vanadium trifluoride oxide (P21/c), nanosheet, 2-layer-thick film by HISS → E_vac − E_VBM 12.16 eV
ZnS2C2O6F6 (R-3), sheet, 2 layers by r2SCAN+D3(BJ) → E_vac − E_VBM 7.98 eV
YTlSeTe (P-6m2), (11-20) slab, d_slab = 8.4 Å by HSE06 → E_vac − E_VBM 4.93 eV
In2GaSb3 (Imm2), (010) slab, d_slab = 20.3 Å by PBEsol → E_vac − E_VBM 4.43 eV
CaSn2Br6 (C2/m), nanosheet, 3-layer-thick film by HSE06 → E_vac − E_VBM 7.02 eV
distrontium silicate (Fddd), (010) slab, d_slab = 7.6 Å by HISS → E_vac − E_VBM 6.53 eV
anatase titanium(IV) oxide (I41/amd), (101) slab, d_slab = 3.5 Å by HSE12s → E_vac − E_VBM 9.22 eV; vs expt.: ionisation energy = 8.07 eV ((101) face, photoelectron spectroscopy)
KAuTe2 (P4/mbm), (100) slab, d_slab = 8.0 Å by HSE06 → E_vac − E_VBM 5.81 eV
CuBiSeTe (R-3m), nanosheet, 2-layer-thick film by r2SCAN+rVV10 → E_vac − E_VBM 5.25 eV
sodium metagallate, thin (010)-oriented layer, ~7 Å thick by HSE06 → E_vac − E_VBM 6.90 eV
CaTiN2 (Pmmn), (100) slab, d_slab = 3.6 Å by PBEsol → E_vac − E_VBM 3.45 eV
RbNaPb2As2 (P3m1), (11-20) slab, d_slab = 10.7 Å by AM05 → E_vac − E_VBM 3.06 eV
Cd5S3Se2 (Immm), (100) surface, 7.7 Å film by HSE06 (remark: doubtful: this k-mesh is coarse for a metal) → E_vac − E_VBM 5.63 eV
NiTaO4 (I41md), (110) surface, 4.6 Å film by HSE06 → E_vac − E_VBM 8.85 eV
PbO2 (C2/m), (100) surface, 7.8 Å film by HSE06 → E_vac − E_VBM 8.44 eV
CrSbSe (P213), (001) slab, d_slab = 12.6 Å by HSE06 → E_vac − E_VBM 5.17 eV